Computed values

compound  symmetry  system  theory  remark  result  measured
barium bismuth bromide Ba$_{2}$BiBr  R$\bar{3}$m, no. 166  -  HSEsol  -  computed smallest direct gap 1.396 eV; shear modulus (Hill average) 12.59 GPa; Young's modulus (Hill average) 31.64 GPa; elastic constant C11 44.84 GPa; elastic constant C12 15.93 GPa; elastic constant C13 15.64 GPa  -
C$_{22}$H$_{24}$S$_{4}$  P$\bar{1}$, no. 2  -  GW (G₀W₀@PBE)  -  computed smallest direct gap 3.464 eV  -
Sr$_{2}$SBr$_{2}$  R$\bar{3}$m, no. 166  -  DD-RSH-CAM  -  computed smallest direct gap 6.283 eV  -
MnNF  Pmn2$_{1}$, no. 31  at 2 gigapascals  r2SCAN meta-GGA  -  computed smallest direct gap 0.588 eV  -
rhodochrosite (manganese(II) carbonate)  R-3c  uniaxially strained by -2% along [0001]  DFT-LDA  -  computed smallest direct gap 1.963 eV  -
cesium cadmium cobalt hydride CsCdCoH$_{6}$  P312, no. 149  at 3 gigapascals  DD-r²SCANH  -  computed smallest direct gap 4.885 eV  -
Li$_{3}$VS$_{3}$Te  R3m, no. 160  -  HSE06 hybrid DFT  -  computed smallest direct gap 2.856 eV; hole mass (harmonic mean over directions) 1.562 m_e  -
Ba$_{2}$ZnSbBi  Cmc2$_{1}$, no. 36  -  WC  doubtful: the gap is so narrow that the bands may be crossed or inverted  computed smallest direct gap 0.069 eV  -
CdMg3O4  R-3m  -  PBEsol+U  -  computed smallest direct gap 2.350 eV  -
RbPbIBr$_{2}$  Cmc2$_{1}$, no. 36  -  HSE06 hybrid DFT  -  computed smallest direct gap 3.593 eV  -
C$_{28}$H$_{10}$F$_{8}$S$_{4}$  P2$_{1}$/c, no. 14  -  HSE06+D3  -  computed smallest direct gap 2.478 eV  -
alpha-TeO$_{2}$  -  -  HSE06 hybrid DFT  -  computed smallest direct gap 4.209 eV; median energy of the optical transitions 7.908 eV  smallest direct gap 3.79 eV (alpha-TeO2 (paratellurite), powder, diffuse reflectance spectroscopy)
K$_{2}$HgSiSSe$_{3}$  Cm, no. 8  -  HSE06 hybrid DFT  -  computed smallest direct gap 2.065 eV; median energy of the optical transitions 6.516 eV  -
Nb2Re2S7Te  Pm  +1% uniaxial strain along [010]  rVV10  -  computed smallest direct gap 0.961 eV  -
Hf$_{2}$SnS$_{4}$Se$_{2}$  P3m1, no. 156  under biaxial strain of +1.5% in the (0001) plane, other dimensions fixed  r²SCANh  -  computed smallest direct gap 2.260 eV; median energy of the optical transitions 5.792 eV  -
Na$_{5}$H$_{4}$F  R$\bar{3}$m, no. 166  ε$_{biax}$ = +1% in the (0001) plane  DD-r²SCANH  -  computed smallest direct gap 7.075 eV  -
C$_{10}$H$_{10}$F$_{6}$IN$_{2}$P  C2/m, no. 12  -  CAM-B3LYP  -  computed smallest direct gap 7.790 eV  -
C$_{4}$H$_{8}$N$_{10}$O$_{8}$  P$\bar{1}$, no. 2  ε$_{biax}$ = +3% in the (001) plane  HSE06+D3(BJ)  -  computed smallest direct gap 3.823 eV  -
K2ZrTiO6  Cm  -0.8% uniaxial strain along [100]  HSE06 hybrid DFT  -  computed smallest direct gap 4.086 eV; energy relative to the unstrained cell 0.292 meV/atom; uniaxial stress, positive in tension -0.873 GPa  -
zinc-blende MgTe  -  ε = -4.5% along [111], all other strain components zero  r2SCAN meta-GGA  -  computed smallest direct gap 3.084 eV  unstrained MgTe (F-43m): band gap 3.5 eV (quoted in the Experimental column of Table 1)
Ba$_{3}$CaAg$_{4}$Se$_{2}$Te$_{2}$F$_{4}$  I4mm, no. 107  ε$_{biax}$ = +0.8% in the (001) plane  r²SCAN0  -  computed smallest direct gap 2.868 eV  -
Bi3SbTe6  R-3m  at 2 GPa  r²SCAN+rVV10  -  computed smallest direct gap 0.369 eV  -
Cu$_{2}$TiSe$_{2}$Te  Imm2, no. 44  cell parameters taken from Cu$_{2}$SnSe$_{2}$Te  DFT (PBEsol)  -  computed smallest direct gap 0.448 eV  -
yttrium tin telluride Y$_{2}$SnTe$_{4}$  Cm, no. 8  at 1 gigapascals  HSE06 hybrid DFT  -  computed smallest direct gap 1.159 eV; hole mass (harmonic mean over directions) 0.691 m_e  -
cesium silver gold sulfide CsAg$_{2}$AuS$_{2}$  C2/c, no. 15  -  HSE06 hybrid DFT  -  computed smallest direct gap 2.889 eV  -
pyrochlore Ca$_{2}$Ta$_{2}$O$_{7}$  -  -  DD-RSH-CAM  -  computed smallest direct gap 4.557 eV  -
K2Ti2O5  C2/m  -  B3LYP  -  computed smallest direct gap 5.243 eV; median energy of the optical transitions 9.520 eV  -
YGeTaO$_{6}$  P312, no. 149  -  mBJ  -  computed smallest direct gap 5.130 eV  -
strontium lutetium indium oxide Sr$_{2}$LuIn$_{3}$O$_{8}$  R$\bar{3}$m, no. 166  -  HSE06 hybrid DFT  -  computed smallest direct gap 3.490 eV  -
Cs$_{2}$HfClBr$_{5}$  I4mm, no. 107  -  HSE06 hybrid DFT  -  computed smallest direct gap 4.438 eV  -
trigonal Se  P3121  +1.5% shear strain between [0001] and [1-100]  GLLB-SC  -  computed smallest direct gap 2.334 eV  unstrained Se (P3221): smallest direct gap 1.95 eV (at an unstated temperature)
Ga$_{6}$BAs$_{7}$  R3m, no. 160  -  HSE06 hybrid DFT  -  computed smallest direct gap 0.645 eV  -